DFT results

| Formula | Symmetry | System | Method | Remark | Result | experimental value |
|---|---|---|---|---|---|---|
| Ag5PO4F2 | Amm2 | -3% axial strain in the [100] direction | HSE06 | - | calculated minimum direct band gap 2.026 eV; energy difference ΔE with respect to the unstrained lattice 2.879 meV atom⁻¹; axial stress under uniaxial loading (tensile positive) -1.932 GPa | - |
| ZnSe | P42/mnm | - | PBEsol | - | calculated minimum direct band gap 1.377 eV | ZnSe (F-43m): band gap 2.67 eV (300 K, direct) |
| Nb3VO10 | Pm | - | HSE06 | - | calculated minimum direct band gap 3.485 eV | - |
| C18H8N4S2 | C2/m | 1 GPa | LDA | - | calculated minimum direct band gap 0.437 eV | - |
| Zr3GeO8 | I-42m | 3 GPa | LDA | - | calculated minimum direct band gap 4.226 eV | - |
| BeZn2Se2Te | P3m1 | - | TASK | - | calculated minimum direct band gap 2.006 eV | - |
| vacancy-ordered double perovskite Rb2SeBr6 | - | 8 GPa | r²SCAN0 | - | calculated minimum direct band gap 3.267 eV | - |
| ordered Cd0.6Zn0.4Se | I-4m2 | - | optB88-vdW | - | calculated minimum direct band gap 0.624 eV | Cd0.6Zn0.4Se (alloy, hexagonal wurtzite, P63mc): band gap 2.2 eV (film, 300 K, optical transmission) |
| NaSnF2Br | P21/m | - | PBEsol | - | calculated minimum direct band gap 3.154 eV | - |
| MgZn3S2Se2 | Fmm2 | - | HSE06 | - | calculated minimum direct band gap 2.945 eV | - |
| La4PtO8 | Cmmm | - | PBE0 | - | calculated minimum direct band gap 4.398 eV | - |
| In4GaP4As | R3m | on the lattice of In4GaP4Sb | r2SCAN | - | calculated minimum direct band gap 0.292 eV | - |
| BeHg5Te6 | P3m1 | - | HSE06 | - | calculated minimum direct band gap 0.221 eV | - |
| C10H6Se2 | P-1 | 1 GPa | rVV10 | - | calculated minimum direct band gap 2.055 eV | - |
| LaBiAl2O6 | P4/mmm | - | DD-r²SCANH | - | calculated minimum direct band gap 5.000 eV | - |
| NaAlTiSe4 | I-4 | - | CAM-B3LYP | - | calculated minimum direct band gap 5.387 eV; median energy of optical excitations 9.134 eV | - |
| Mg2PtO4 | Cmmm | - | r2SCAN | - | calculated minimum direct band gap 2.260 eV | - |
| CaIrO3-type MgGeO3 | - | 8 GPa | DD-PBE0 | - | calculated minimum direct band gap 6.123 eV | MgGeO3 (Pbca) at ambient pressure: optical gap 5.68 eV (polycrystal, 295 K, diffuse reflectance) |
| P4S9 | P21/c | -2% axial strain in the [100] direction | r²SCAN+D3(BJ) | - | calculated minimum direct band gap 2.830 eV | - |
| KBe4As3 | P4/mmm | - | PBE0-1/3 | - | calculated minimum direct band gap 2.586 eV | - |
| SbF3 | P63 | at 4 GPa | MGGAC | - | calculated minimum direct band gap 5.319 eV | - |
| Cd2HgS3 | Imm2 | - | PBEsol+D3 | - | calculated minimum direct band gap 0.419 eV | - |
| C15H15N3O2 | P-1 | 2 GPa | vdW-DF-C09 | - | calculated minimum direct band gap 1.331 eV | - |
| β-acetonitrile (C2H3N) | - | 2 GPa | HSE06+D3 | - | calculated minimum direct band gap 8.074 eV; hole eff. mass (directional harmonic avg.) 1.545 m_e | - |
| C7H8N4S | P21 | at 2 GPa | RS-DDH | - | calculated minimum direct band gap 4.676 eV | - |
| Ag2ZnSiO4 | Pc | (001) plane strained biaxially by +0.8% | HSE06 | - | calculated minimum direct band gap 2.303 eV | - |
| Sr2CuO2I | R-3m | - | PBEsol | - | calculated minimum direct band gap 2.429 eV | - |
| Ba2HfO4 | I4/mmm | - | HSE06@PBE | - | calculated minimum direct band gap 5.196 eV | - |
| InGa5AsSb5 | P3m1 | -1.2% axial strain in the [0001] direction | HSE06 | - | calculated minimum direct band gap 0.600 eV | - |
| Hg2Cd3Te5 | R3m | -1% biaxial strain in the (11-20) plane | HSE06 | - | calculated minimum direct band gap 0.684 eV; energy difference ΔE with respect to the unstrained lattice 1.706 meV atom⁻¹; ⟨σ∥⟩ (tension positive) -0.696 GPa | - |
| Si2H8N2 | P21/c | - | HSE06+D3 | - | calculated minimum direct band gap 4.072 eV | - |
| CSi7 | P-4m2 | +3% uniaxial strain along [110], other dimensions held | GFN1-xTB (tight binding) | doubtful: the gap is so narrow that the bands may be crossed or inverted | calculated minimum direct band gap 0.028 eV | - |